DFT results

Cd2I3Cl (R-3m), (0001)-plane biaxial strain: -0.8% by r2SCAN+D3(BJ) (remark: doubtful) => reciprocal of the direction-averaged inverse hole effective mass 0.810 m0
tin monoxide, two-dimensional crystal, lattice parameters set to PbO values by r²SCAN => IP 5.58 eV
HfO2 (Pbca) by PET-MAD-S 1.6 (machine-learned potential) => mean atomic volume 11.6 Å³/atom [measured: volume 11.04 Å³/atom (diffraction)]
Sc3GaN4 (R-3m), (0001)-plane biaxial strain: -2.4% by GGA-PBEsol => calculated lowest direct band-gap energy E_dir 1.253 eV
RuPdSi4 (R-3m) by PET-OMat-S (machine-learned potential) => Voigt–Reuss–Hill shear modulus 17.39 GPa, polycrystalline Young's modulus (Hill) 50.19 GPa, C11 168.1 GPa, C12 136.5 GPa, C13 132.4 GPa, C33 179.6 GPa
HgBa2Ca2Pd3O8 (P4/mmm) by r2SCAN+rVV10 => electronic DOS in a window of about ±0.4 eV centered on the Fermi energy 0.193 states/eV per atom
Ba3SrTa2O9 (P-3m1) by r²SCAN (remark: doubtful) => reciprocal of the direction-averaged inverse hole effective mass 1.658 m0
YSc2In2N5 (Imm2), +2% biaxial strain in the (001) plane by GGA-PBEsol => reciprocal of the direction-averaged inverse hole effective mass 0.296 m0
MgCdSn2O6 (R3), +3.6% shear strain between [11-20] and [0001] by HSE06@PBE => calculated lowest direct band-gap energy E_dir 3.188 eV
hafnium titanate (Pc) by PW91 => mean atomic volume 11.0 Å³/atom
A15 niobium-germanium (Pm-3n), (110)-plane biaxial strain: -2% by PET-OMat-S (machine-learned potential) => ΔE vs. the undeformed cell 11.72 meV atom⁻¹, average in-plane stress (tensile positive) -5.712 GPa
MgZnTe2 (P3m1), (0001)-plane biaxial strain: +2.4% by LDA => reciprocal of the direction-averaged inverse hole effective mass 0.309 m0, ΔE vs. the undeformed cell 8.563 meV atom⁻¹, average in-plane stress (tensile positive) 1.825 GPa